Computed values

PET-OMat-S (machine-learned potential) run on hafnium scandium nitride Hf3ScN4 [Pm-3m, cubic] finished: volume = 12 Å3/atom
PBEsol run on ordered Ga0.5Al1.5O3 [R-3, rhombohedral], [0001] axis strained by +3%, remaining dimensions unchanged finished: avg. NN distance rNN = 1.880 Å, d_min(O–first shell) = 1.855 Å, maximum first-shell O–neighbour separation r_max = 2.035 Å
PBEsol run on InAlPAs [Pmm2, orthorhombic], -2% uniaxial deformation along [100] (remark: doubtful) finished: conduction-band effective mass = 0.30 m_e
GW (G0W0 from PBE) run on Ba2ZrTiO6 [Fm-3m], at 5 GPa finished: calculated Eg^dir = 3.826 eV
SevenNet-0 (machine-learned potential) run on gallium indium oxide GaInO3 [R-3, rhombohedral] (remark: without LO-TO splitting) finished: highest optical phonon frequency at Γ = 608 1/cm
PBE0@PBE run on cubic KCdF3, at 12 GPa finished: calculated Eg^dir = 8.796 eV
PW91 run on KCrSe2 [R-3m], +1.5% biaxial strain in the (0001) plane finished: net magnetic moment μ = 0.8 μB/atom; vs measured: unstrained KCrSe2 (R-3m): saturation moment per atom = 0.6825 μB (in a saturating field, 2 K, vibrating-sample magnetometry)
PBEsol run on beta-quartz GeO2 [P6_222, hexagonal], at 12 GPa finished: directionally averaged hole effective mass (harmonic mean) = 2.529 m_e
LDA run on ordered WS0.5Se1.5 [Pmn2_1, orthorhombic] finished: calculated energy band gap = 0.9 eV
r²SCAN run on Mn2PCl [Cm] (remark: doubtful: it includes the strain energy of another functional's geometry) finished: ΔEf = -0.2 eV/atom
LDA run on wurtzite GaAs [P63mc], -0.75% uniaxial strain along [11-20] finished: conduction-band effective mass = 0.03 m_e; vs measured: unstrained GaAs (phase not stated): electron mass = 0.067 m_e (isotropic)
PET-OMat-S (machine-learned potential) run on intermetallic AgCu2Al [Fm-3m, cubic] finished: ΔEf = -0.1 eV/atom
MACE-MPA-0 (machine-learned potential) run on intermetallic Fe5Ni2 [C2/m, monoclinic] finished: ΔEf = 0.1 eV/atom
r²SCAN run on hafnium zirconium niobium nitride Hf3ZrNb2N6 [P3m1, trigonal], (0001) plane strained biaxially by +1.2% finished: electronic DOS in a window of about ±0.4 eV centered on the Fermi energy = 0.373 states/eV per atom, mean in-plane normal stress in the tension-positive convention = 5.574 GPa
PBE+U run on Cs6TiCrO7 [Pc] finished: net magnetic moment μ = 0.1 μB/atom
PBEsol run on lead strontium ruthenium oxide PbSrRu2O6 [Imm2, orthorhombic] finished: calculated density = 8.189 g/cc, avg. NN distance rNN = 2.082 Å, unit-cell parameter a = 5.507 Å, lattice constant b = 7.781 Å, unit-cell edge length c = 5.612 Å, mean distance d_avg of the 12 nearest atoms from the Pb site = 2.780 Å
r²SCAN run on SiZrO4 [R-3m] finished: calculated Eg^dir = 1.969 eV
PBEsol run on rock-salt LaS finished: volume = 24 Å3/atom; vs measured: volume = 24.24 Å³/atom (diffraction)
PBEsol run on tin sulfide Sn6S [P-31c, trigonal] finished: calculated energy band gap = 0.0 eV
PBE+D3(BJ) run on ordered W0.5Mo0.5Se2 [P-6m2, hexagonal], (0001) plane strained biaxially by +2.4% (remark: without LO-TO splitting) finished: highest optical phonon frequency at Γ = 341 1/cm
PET-OMat-S (machine-learned potential) run on W5MoN6 [P-6m2], +0.5% biaxial strain in the (0001) plane finished: E(ε) − E(0) = 0.865 meV per atom, mean in-plane normal stress in the tension-positive convention = 2.693 GPa
optB88-vdW run on manganese silicide MnSi [F-43m, cubic] (remark: doubtful: it includes the strain energy of another functional's geometry) finished: relative energy vs. the P213 polymorph = 1075 meV per atom
mBJ run on MgCdGeSiO6 [R3], +1.5% biaxial strain in the (0001) plane finished: calculated Eg^dir = 4.990 eV
PBE run on Ba2Zr2N3F3 [P4mm, tetragonal], (001) plane strained biaxially by -1.5% finished: unit-cell parameter a = 4.245 Å, unit-cell edge length c = 9.612 Å, calculated density = 5.331 g/cc, avg. NN distance rNN = 2.247 Å, d_min(N–first shell) = 1.920 Å, maximum first-shell N–neighbour separation r_max = 2.156 Å
r²SCAN run on Al3InN2As2 [P3m1, trigonal], P3m1 ordering, 6% unlike pairs finished: calculated energy band gap = 0.0 eV
LDA run on intermetallic CrFe4 [C2/m, monoclinic] finished: net magnetic moment μ = 1.6 μB/atom
PBEsol run on ordered W0.75Mo0.25Si2 [C2/m, monoclinic], at 2 GPa finished: volume = 13 Å3/atom
PBEsol run on Lu2C2O7 [C2/m, monoclinic] (remark: doubtful) finished: directionally averaged hole effective mass (harmonic mean) = 1.883 m_e
PBE+D3(BJ)+SOC run on InAl2P2As [Imm2, orthorhombic] finished: calculated energy band gap = 1.4 eV
rSCAN run on cobalt iodide CoI2, ultrathin sheet (remark: doubtful) finished: VBM depth below vacuum = 6.0 eV
revPBE run on osbornite (TiN), (001) plane strained biaxially by +2.4% finished: electronic DOS in a window of about ±0.2 eV centered on the Fermi energy = 0.450 states/eV per atom, average vF = 6.707 10⁵ m/s
PBEsol run on GeSb2Te4 [R-3m, rhombohedral], biaxially strained by +2.4% in the (0001) plane, cell otherwise fixed finished: avg. NN distance rNN = 3.018 Å, d_min(Sb–first shell) = 3.044 Å, maximum first-shell Sb–neighbour separation r_max = 3.203 Å